Computed values

We ran PBEsol on Ag3Cu3SnSb (space group Pmm2) (-1% biaxial strain in the (001) plane) and found that its volume is 16.3 Å3/atom.
When tetragonal lanthanum orthovanadate (+1% biaxial strain in the (100) plane) is calculated with PET-OMat-S (machine-learned potential), the volume is 15.8 Å3/atom. When unstrained LaVO4 (P21/c) is measured, the volume is 13.90 Å³/atom (293 K, diffraction).
When HfO2 (space group P42/nmc) is calculated with MACE-MPA-0 (machine-learned potential), the volume is 11.3 Å3/atom. Experimentally, HfO2 (P21/c) has a volume of 11.53 Å³/atom (diffraction).
When BaPbTi2O6 (space group P4/mmm) (at 15 GPa) is calculated with PBEsol, the volume is 11.5 Å3/atom.
When ordered CoGe0.5Si0.5 (space group P2_1) is calculated with PBEsol, the volume is 11.2 Å3/atom.
When Sr2PH (space group P3m1) is calculated with vdW-DF-cx, the volume is 28.9 Å3/atom.
We ran PBEsol on NiPd2Zn (space group P4/mmm) and found that its volume is 13.1 Å3/atom.
We ran GFN1-xTB (tight binding) on ordered In0.5Ga0.5N (space group P3m1) (+1.5% biaxial strain in the (0001) plane) and found that its volume is 15.3 Å3/atom.
When Tl4AsF (space group R-3m) is calculated with SevenNet-0 (machine-learned potential), the volume is 28.8 Å3/atom.
When W3MoO12 (space group Amm2) (-2.4% uniaxial strain along [010]) is calculated with PBE, the volume is 14.3 Å3/atom.
We ran PBEsol on bcc elemental iron (space group Im-3m) and found that its volume is 10.8 Å3/atom. In experiments on Fe (Im-3m), the volume is 11.77 Å³/atom (300 K, diffraction).
When Co3Ag2Cu (space group P3m1) (-0.8% biaxial strain in the (0001) plane) is calculated with MACE-MPA-0 (machine-learned potential), the volume is 13.5 Å3/atom.
We ran PET-OMat-S (machine-learned potential) on Pb5S2Se2Te (space group R-3m) and found that its volume is 29.8 Å3/atom.
When Pb8SeTe7 (space group C2/m) (-1.6% uniaxial strain along [010]) is calculated with GFN1-xTB (tight binding), the volume is 29.4 Å3/atom.
We ran PET-MAD-S 1.6 (machine-learned potential) on Sn4S5TeSe2 (space group Cm) and found that its volume is 25.7 Å3/atom.
When HfCr2Ta3N6 (space group Pmm2) is calculated with MACE-MPA-0 (machine-learned potential), the volume is 10.4 Å3/atom.